As measured, Fe2As (P4/nmm) has an ordered moment of 2.05 μB (Cu2Sb type, for Fe, site M(II)).
Q: What does PBE0 give for diiron arsenide [P4/nmm, no. 129]?
A: The spin magnetic moment of Fe is 3.14 μB.

As measured, Y2O3 (Ia-3) has a bulk modulus of 145 GPa.
Q: What does HSEsol give for cubic Y2O3 [Ia-3]?
A: The incompressibility is 157 GPa.

Experiment gives CuAl2 (I4/mcm) a = 6.07, c = 4.89 Å (khatyrkite, X-ray diffraction).
Task: estimate the revTPSS result for C16 copper dialuminide.
Answer: cell length a 6.020 Å and lattice constant c 4.775 Å

In experiments on CdGeAs2 (I-42d), the bulk modulus is 69.7 GPa.
Task: estimate the PBE0 result for chalcopyrite cadmium germanium arsenide.
Answer: incompressibility 63 GPa

Task: estimate the r2SCAN+D4 result for γ-Ni₃₁Si₁₂.
Answer: magnetic moment 0.00 Bohr magnetons per atom

In the lab, CaO (Fm-3m) shows a band gap of 7.0 eV.
Task: estimate the PBE+D3 result for rock-salt CaO [Fm-3m].
Answer: theoretical energy gap 3.65 eV

Experimentally, SnO2 (P42/mnm) has a static permittivity of 12.5.
Task: estimate the RPBE result for rutile SnO2 [P42/mnm].
Answer: static relative permittivity 13.5

Task: estimate the vdW-DF2 result for Eu3In2P4 [Pnnm].
Answer: spin magnetic moment of Eu 6.78 μB

When Tm2ZnS4 (Pnma) is measured, a = 13.308, b = 7.769, c = 6.285 Å (diffraction, on the paper's own axes).
Task: estimate the LAK result for Tm2ZnS4 [Pnma].
Answer: cell length a 13.417 Å, lattice constant b 7.809 Å and lattice constant c 6.318 Å

Q: What does LAK give for Sr2CaWO6 [P21/c]?
A: The E_f is -3.08 eV atom⁻¹.

As measured, RbF (Fm-3m) has a longitudinal speed of sound of 3.42 km/s (rock salt, polycrystal), a transverse speed of sound of 1.82 km/s (rock salt, polycrystal) and a Debye temperature of 228 K.
Task: estimate the r2SCAN+rVV10 result for rock-salt rubidium fluoride [Fm3̄m, no. 225].
Answer: longitudinal velocity of sound 3.63 km s⁻¹, shear wave velocity 1.91 km s⁻¹ and θD 219 K

Experiment gives Tl2TeBr6 (P4/mnc) a volume of 33.10 Å³/atom (diffraction).
Task: estimate the optB86b-vdW result for Tl₂TeBr₆ [P4/mnc, no. 128].
Answer: average volume per atom 32.7 Å³/atom